compound & symmetry & case & theory & remark & volume per atom [Å³ per atom] & measured \\
\hline
Pd2MnSn & Fm-3m & - & r²SCAN & - & 16 & volume = 16.25 Å³/atom (diffraction) \\
A-type Pr2O3 & P-3m1 & - & HSE06+D3 & - & 15 & Pr2O3 (P321): volume = 15.40 Å³/atom (diffraction) \\
Ni2Mo3O8 & P63mc & - & revPBE+D3 & D3 may have made this false & 11 & - \\
InSb & - & after r2SCAN+rVV10 structural relaxation & AFQMC & in a supercell of 8 atoms, carried to the infinite crystal by the RPA & 34 & volume = 33.85 Å³/atom (diffraction) \\
EuPO4 & P21/c & - & PBE+D3 & - & 12 & volume = 11.73 Å³/atom (diffraction) \\
zinc-blende HgSe & - & - & HSE06 & - & 29 & volume = 28.15 Å³/atom (diffraction) \\
antifluorite K2Se & - & - & HSEsol & - & 37 & volume = 37.69 Å³/atom (diffraction) \\
hexagonal ReB2 & P63/mmc & - & BEEF-vdW & - & 9 & volume = 9.08 Å³/atom (diffraction) \\
Sb5O7I & P21/c & - & HSE06+D3 & - & 18 & volume = 19.20 Å³/atom (diffraction) \\
Sr2SnSe5 & P21212 & - & r²SCAN & - & 28 & volume = 26.77 Å³/atom (293 K, diffraction) \\
BiTeI & P3m1 & - & LAK & - & 42 & - \\
B2 TlBr & - & - & BLYP & - & 37 & volume = 31.52 Å³/atom (diffraction) \\